Benchmark for Ba3Zr2S7 (I4/mmm)

Lattice constant a
- experiment: 4.998 Å (295 K, diffraction)
- calculated, DFT-PBE: 5.024 Å
- calculated, DFT (r2SCAN): 5.013 Å
- calculated, DFT-PBEsol: 4.958 Å

Volume
- experiment: 26.55 Å³/atom (295 K, diffraction)
- calculated, r2SCAN+D3(BJ)-ATM: 26.63 Å³/atom
- calculated, PET-MAD-S 1.6 (machine-learned potential): 26.9 Å³/atom
- calculated, DFT-PBE: 27.06 Å³/atom
- calculated, SevenNet-0 (machine-learned potential): 27.39 Å³/atom
- calculated, MACE-MPA-0 (machine-learned potential): 27.14 Å³/atom
- calculated, r2SCAN+rVV10: 26.61 Å³/atom
- calculated, DFT-PBEsol: 25.96 Å³/atom
- calculated, SevenNet-l3i5 (machine-learned potential): 27.38 Å³/atom
- calculated, DFT (r2SCAN): 26.95 Å³/atom

Lattice constant c
- experiment: 25.502 Å (295 K, diffraction)
- calculated, DFT-PBEsol: 25.35 Å
- calculated, DFT (r2SCAN): 25.73 Å
- calculated, DFT-PBE: 25.73 Å